According to r²SCAN, Y4Pd2Ag (R-3m) has a unit-cell edge length a of 4.976 Å and a cell parameter along the c axis of 24.12 Å.

According to r²SCAN, Si substituting for Ga (site 5 of 6) in Ga6NP3As2 (Pm) (1 in 12) has a unit-cell edge length a of 6.534 Å, a lattice parameter b of 3.888 Å, a cell parameter along the c axis of 9.185 Å, a ⟨dNN⟩ (dopant site, 4-fold coordination) of 2.099 Å and a relative change in volume per atom of 0.380 %.

According to rVV10, substitutional S on the O site (site 1 of 3) in USeO5 (P21/m) (1 in every 20 substituted) has a unit-cell edge length a of 4.356 Å, a lattice parameter b of 9.656 Å, a cell parameter along the c axis of 5.582 Å, a mean nearest-neighbor distance dNN of the dopant site of 2.210 Å and a relative change in volume per atom of 6.566 %.

According to r²SCAN, NiPtBi2O8 (P2/m) has a unit-cell edge length a of 4.661 Å, a lattice parameter b of 6.610 Å and a cell parameter along the c axis of 4.700 Å.

At the r²SCAN level, LaYPd2 (P4/mmm) shows a unit-cell edge length a of 3.576 Å and a cell parameter along the c axis of 7.207 Å.

At the r²SCAN level, O substituting for P in BaCu2P4 (Fddd) (1 in 24) shows a unit-cell edge length a of 5.456 Å, a lattice parameter b of 10.19 Å, a cell parameter along the c axis of 18.90 Å, a ⟨dNN⟩ (dopant site, 4-fold coordination) of 2.448 Å and a relative change in volume per atom of -0.112 %.

At the GGA-PBEsol level, substitutional P on the Ge site (next to 4 Si) in Sn2Si5C4Ge3 (Cm) (dopant: P, 16.7%) shows a unit-cell edge length a of 11.81 Å, a lattice parameter b of 3.340 Å, a cell parameter along the c axis of 11.05 Å, a ⟨dNN⟩ (dopant site, 4-fold coordination) of 2.303 Å and a relative change in volume per atom of -1.507 %.

According to HSE06+D3, Ge substituting for O in O1-NiO2 (P-3m1) (1 in 18) has a unit-cell edge length a of 2.794 Å, a cell parameter along the c axis of 4.370 Å, a ⟨dNN⟩ (dopant site, 3-fold coordination) of 1.851 Å and a relative change in volume per atom of -1.623 %.

At the r²SCAN level, P substituting for Te (site 1 of 5) in Cd4Zn2STe5 (Cm) (1 in 15) shows a unit-cell edge length a of 19.38 Å, a lattice parameter b of 4.395 Å, a cell parameter along the c axis of 8.852 Å, a ⟨dNN⟩ (dopant site, 4-fold coordination) of 2.453 Å and a relative change in volume per atom of -1.893 %.

At the HSE level, Cs2MgFeC6N6 (Fm-3m) shows a unit-cell edge length a of 10.43 Å.

According to r²SCAN, Co substituting for Si (6-fold site) in BaSi4O9 (P-6c2) (1 in 8) has a unit-cell edge length a of 6.570 Å, a cell parameter along the c axis of 9.564 Å, a ⟨dNN⟩ (dopant site, 6-fold coordination) of 1.929 Å and a relative change in volume per atom of 3.862 %.

As measured, LiSbS2 (R-3) has a = 13.902, c = 9.207 Å (experimental cell quoted from the ICSD). At the r²SCAN level, LiSbS2 (R-3) shows a unit-cell edge length a of 14.02 Å and a cell parameter along the c axis of 9.398 Å.

In the lab, VF3 (hexagonal, R-3c) shows a density of 3.363 g/cm³. At the r²SCAN level, VF3 (Pnma) shows a unit-cell edge length a of 5.320 Å, a lattice parameter b of 7.426 Å, a cell parameter along the c axis of 5.146 Å, a density of 3.527 g cm⁻³, a mean nearest-neighbour distance of 1.918 Å and a shortest nearest-neighbor distance of 1.911 Å.

At the r²SCAN level, substitutional P on the Si site (site 2 of 13) in GeSi13 (R3m) (dopant: P, 7.69%) shows a unit-cell edge length a of 3.869 Å, a cell parameter along the c axis of 64.92 Å, a ⟨dNN⟩ (dopant site, 4-fold coordination) of 2.311 Å and a relative change in volume per atom of -1.207 %.

According to HSE, S substituting for Se in a sheet of MgPSe3 (1 in 24) has a unit-cell edge length a of 6.400 Å, a geometric thickness (center to center of the outermost atoms) of 3.476 Å, a mean nearest-neighbor distance dNN of the dopant site of 2.036 Å and a relative variation of the area per atom of -0.424 %.

At the r²SCAN level, substitutional Ge on the As site in Th3P4-type Pa3As4 (1 in every 16 substituted) shows a unit-cell edge length a of 8.565 Å, a ⟨dNN⟩ (dopant site, 9-fold coordination) of 3.049 Å and a relative change in volume per atom of 0.092 %.